DFT results

We ran PBE on LiGaO2 [Pna21] and found that its volume is 11.2 Å^3/atom. In experiments on LiGaO2 (Pna21), the volume is 10.75 Å³/atom (diffraction). When Rb₂Pb(CO₃)₂ [R3̄m] is calculated with r²SCAN, the volume is 16.1 Å^3/atom. When Ba₂PtCl₂ [P3̄m1] is calculated with PBE, the volume is 33.7 Å^3/atom. We ran PBE on W₅Pd₄Si₄ [I4/m] and found that its volume is 14.9 Å^3/atom. When LiMgVO4 [I-4] is calculated with r²SCAN, the volume is 13.0 Å^3/atom. As measured, LiMgVO4 (Cmcm) has a volume of 10.80 Å³/atom (293 K, diffraction). When magnesium chromate(VI) [Cmcm] is calculated with r²SCAN, the volume is 12.1 Å^3/atom. Experimentally, it has a volume of 11.78 Å³/atom (diffraction). We ran r²SCAN on Ag₂BeSiO₄ [I4̄] and found that its volume is 11.1 Å^3/atom. We ran r²SCANh on TlBi₂O₄Br [Amm2] and found that its volume is 18.3 Å^3/atom. We ran r²SCAN+rVV10 on Mn₂Cu₅GaAs₂ [I4/mmm] and found that its volume is 13.6 Å^3/atom. When Ac₂AgCd [Fm3̄m] is calculated with r²SCAN, the volume is 32.4 Å^3/atom. We ran r²SCAN on AcAlSi₂ [P3̄m1] and found that its volume is 23.3 Å^3/atom. We ran PBE on SiBCP [R3m] and found that its volume is 11.2 Å^3/atom.